Q: What does LDA give for K5TeCl3 in P-62m?
A: The E_f is -1.51 eV/atom.

Q: What does PBE give for SrPb₃ in Pm3̄m?
A: The E_f is -0.36 eV/atom.

Task: estimate the SevenNet-l3i5 (machine-learned potential) result for KHTa₂O₆ in R3.
Answer: E_f -2.24 eV/atom

Task: estimate the PBEsol result for HfTiSe₄ in P4̄m2.
Answer: E_f -0.90 eV/atom

Task: estimate the PBEsol result for TiMoCo₄ in F4̄3m.
Answer: E_f -0.14 eV/atom

Task: estimate the r²SCAN result for W2SiGeO8 in Pm (remark: doubtful: it includes the strain energy of another functional's geometry).
Answer: E_f -2.15 eV/atom

Task: estimate the rVV10 result for Ti₃ReS₇Te in P3m1.
Answer: E_f -0.99 eV/atom

Task: estimate the r²SCAN result for YGaO₃ in R32 (R32 order with 57% unlike pairs).
Answer: E_f -2.82 eV/atom

Q: What does SCAN give for ZrMn₂ in Fd3̄m (remark: doubtful: it includes the strain energy of another functional's geometry)?
A: The E_f is -0.03 eV/atom.
In experiments on ZrMn2 (P63/mmc), the formation enthalpy is -66.6 kJ/mol (high-temperature drop calorimetry).

Task: estimate the RPBE result for Ge2ZrTiO8 in P-42m (remark: doubtful: it includes the strain energy of another functional's geometry).
Answer: E_f -2.03 eV/atom

Task: estimate the PBEsol result for HfGeSi4O12 in C2.
Answer: E_f -2.75 eV/atom

Q: What does LDA give for BaLaSi₄ in P2/m (remark: doubtful: it includes the strain energy of another functional's geometry)?
A: The E_f is -0.52 eV/atom.

Q: What does PBEsol give for VCoSi in F4̄3m?
A: The E_f is -0.60 eV/atom.

Task: estimate the WC result for wurtzite LiCl.
Answer: E_f -1.86 eV/atom
In the lab, LiCl (Fm-3m) shows a formation enthalpy of -408.6 kJ/mol (298 K).

Task: estimate the revPBE result for PdNi₃Si₄ in Pm.
Answer: E_f -0.43 eV/atom

Task: estimate the RPBE+SOC result for Ge₃S₂Se in P3̄m1 (remark: doubtful: it includes the strain energy of another functional's geometry).
Answer: E_f -0.09 eV/atom

Task: estimate the LDA result for 2H-SiGe.
Answer: E_f 0.03 eV/atom

Q: What does PBEsol give for TiGe2 in Immm?
A: The E_f is -0.37 eV/atom.

Task: estimate the LDA result for Pb₄SSe₂Te in Pm.
Answer: E_f -0.46 eV/atom

Q: What does PBE give for ZrTaSi₄ in Amm2 (remark: doubtful: it includes the strain energy of another functional's geometry)?
A: The E_f is -0.45 eV/atom.

Task: estimate the r²SCAN result for ZrSeTe in R3m (remark: doubtful: it includes the strain energy of another functional's geometry).
Answer: E_f -1.17 eV/atom

Task: estimate the vdW-DF-cx result for Ru₂IrNiSi₈ in R3m (remark: doubtful: it includes the strain energy of another functional's geometry).
Answer: E_f -0.35 eV/atom

Q: What does PET-MAD-S 1.6 (machine-learned potential) give for HfZrTiN₃ in P3m1?
A: The E_f is -1.94 eV/atom.

Q: What does optB86b-vdW give for Ga3AlAs4 in Pc (remark: doubtful: it includes the strain energy of another functional's geometry)?
A: The E_f is -0.35 eV/atom.